Simulation summary

Calculations on rhombohedral Sn<sub>2</sub>Ag<sub>2</sub>Mg<sub>2</sub>Y [R-3m] with r2SCAN yield a Sn 5p PDOS per atom integrated over occupied states of 3.6 and a Sn 5p-band center vs. E<sub>F</sub> (occupied states) of -2.69 eV.
Calculations on cubic ZnCuPdNi [F-43m] with r2SCAN yield an ε<sub>2</sub>^inter(0.5 eV) of 20, an ε<sub>2</sub>^inter(0.75 eV) of 42, an ε<sub>2</sub>^inter(1 eV) of 41, an ε<sub>2</sub>^inter(1.25 eV) of 30, an ε<sub>2</sub>^inter(1.5 eV) of 23 and an ε<sub>2</sub>^inter(2 eV) of 21.
Calculations on monoclinic La<sub>5</sub>Sr<sub>3</sub>Li<sub>3</sub>O<sub>12</sub> [Pm] with r2SCAN yield a formation energy per atom of -3.15 eV per atom.
Calculations on LiY3Tl4 [R-3m] with r2SCAN yield a Bader partial charge averaged over Li sites of 0.87 e, a Bader partial charge averaged over Y sites of 1.52 e and a Bader partial charge averaged over Tl sites of -1.36 e.
Calculations on rhombohedral Pd<sub>9</sub>LaCa<sub>2</sub> [R-3m] with r2SCAN yield a colour parameter L* of 80, an a* of 0.00, a b* value of 2 and a C* (CIELAB color) of 2.
Calculations on monoclinic GaAg<sub>2</sub>Ca<sub>2</sub> [C2/m] with r2SCAN yield a Bader partial charge averaged over Ca sites of 1.37 e, a Bader partial charge averaged over Ag sites of -1.14 e and a Bader partial charge averaged over Ga sites of -0.46 e.
Calculations on trigonal Ga<sub>2</sub>Ca<sub>2</sub>O<sub>2</sub>Se<sub>3</sub> [P-3m1] with r²SCAN+rVV10 yield a B/G ratio of 1.68, a longitudinal wave velocity of 4.16 km/s, a speed of sound (transverse waves) of 2.40 km/s, an average sound speed v<sub>avg</sub> of 2.66 km/s, a Θ<sub>D</sub> of 289 K and a κ<sub>min</sub> of 0.66 W/(m K).
Calculations on triclinic Pt<sub>3</sub>Ba<sub>4</sub>O<sub>9</sub> [P1] with r2SCAN yield an electron effective mass for density of states calculations of 2.4 m_0, a conduction-band effective DOS at 300 K of 9.5e+19 cm⁻³, a splitting between the lowest and second-lowest conduction bands of 0.07 eV, a m<sub>h</sub>* of 13 m_0, a hole DOS mass m<sub>dh</sub> of 9.9 m_0 and an effective valence band density of states (300 K) of 7.8e+20 cm⁻³.
With r2SCAN, we obtain for orthorhombic GaHf [Cmcm] a free-carrier plasma frequency of 4.43 eV, a r.m.s. Fermi speed of 5.54 ×10⁵ m/s, a resistivity–mean free path product (ρλ) of 14.1 ×10⁻¹⁶ Ω m², a minimum plasma frequency of 3.19 eV, an ω<sub>p</sub>,max of 5.90 eV and an electrical resistivity times electron mean free path (ρ·λ) for transport along the best axis of 7.61 ×10⁻¹⁶ Ω m².
Experiment gives Mn3(SeO3)3·H2O (P-1) an ordered moment of 4.2 μB (triclinic selenite hydrate, for Mn, 2 K, neutron powder diffraction). With r²SCAN+U, we obtain for Mn3(SeO3)3·H2O [P-1] a max. atomic-sphere spin moment m<sub>s</sub> of 4.27 μ_B.
Calculations on tetragonal AlPd<sub>3</sub>Sr<sub>2</sub>Ge<sub>4</sub> [P-4m2] with r2SCAN yield a formation energy per atom of -0.67 eV per atom.
With r²SCAN+U, we obtain for triclinic CoBa<sub>2</sub>F<sub>6</sub> [P-1] a m<sub>h</sub>* at 7° from [1−10] of 39 m_0 and a m<sub>h</sub>* at 7° from [110] of 50 m_0.